Calculated properties

Calculations on cubic UN with GGA-PBE yield a m_spin(U) of 1.04 Bohr magnetons. As measured, it has an ordered moment of 0.75 μB (rocksalt, for U, neutron diffraction).
Calculations on LiYF₄ (I4₁/a) with HSE06 (remark: without LO-TO splitting) yield a maximum zone-center phonon frequency (no LO-TO splitting) of 449 cm⁻¹. When it is measured, the highest zone-centre phonon is 447 cm⁻¹ (Raman).
With r2SCAN+D4, we obtain for Ca(OH)₂ (P-3m1) (remark: the highest polar mode's) an ωTO(Γ) of 3803 cm⁻¹.
Calculations on spinel ZnCr2S4 (Fd-3m) with GGA-PBE yield a calculated minimum direct energy gap of 0.94 eV.
With r2SCAN+D4, we obtain for beta-Ti3Au (Pm-3n) a m_spin(Ti) of 0.28 Bohr magnetons.
Calculations on filled skutterudite LaFe₄Sb₁₂ with revPBE+D3 yield an E_f of -0.32 eV per atom.
Calculations on CsCuZrS3 (Cmcm) with r²SCAN yield an E_coh of 4.69 eV per atom.
Calculations on Ti2CS (P63/mmc) with MS2 yield an isotropic modulus of rigidity of 144 GPa, an aggregate Young's modulus of 346 GPa, an isotropic Poisson ratio ν of 0.200, a stiffness matrix element C11 of 356 GPa, a stiffness matrix element C12 of 102 GPa and a stiffness matrix element C13 of 109 GPa. Experimentally, it has a shear modulus of 125 GPa (211 MAX phase), a Young's modulus of 290 GPa (211 MAX phase) and a Poisson's ratio of 0.16 (ultrasonic pulse-echo sound velocities).
Calculations on tetragonal BaTiO₃ (P4mm) (at the r2SCAN geometry) with DD-r2SCANH with spin-orbit coupling yield a calculated bandgap of 3.77 eV. Measurements on it find a band gap of 3.2 eV (tetragonal, approximate).
Calculations on Ca₃Cr₂Si₃O₁₂ (Ia-3d) with PBE+D3 yield a bulk modulus B of 151 GPa. In the lab, it shows a bulk modulus of 162 GPa (uvarovite, adiabatic).
Calculations on hcp Ho (P63/mmc) with r2SCAN+D4 yield a bulk modulus B of 44 GPa. In experiments on Ho (P63/mmc), the bulk modulus is 40.2 GPa (CRC handbook value).
With optB88-vdW, we obtain for EuZn₂P₂ (P-3m1) an atomic volume of 19.8 Å3/atom.
With revTPSS, we obtain for α-ZrSi (Pnma) an atomic volume of 17.4 Å3/atom. Measurements on it find a volume of 17.41 Å³/atom (diffraction).
Calculations on gamma-AgI with BLYP yield an atomic volume of 39.6 Å3/atom. In experiments on it, the volume is 34.31 Å³/atom (diffraction).
With evGW0, we obtain for InSb₂Se₄Br (C2/m) (r2SCAN+rVV10 optimized structure) a calculated minimum direct energy gap of 1.86 eV. When it is measured, the band gap is 1.35 eV (UV-vis diffuse reflectance).
With rVV10, we obtain for NaBrO₃ (P2₁3) an atomic volume of 14.9 Å3/atom. Experimentally, it has a volume of 15.09 Å³/atom (diffraction).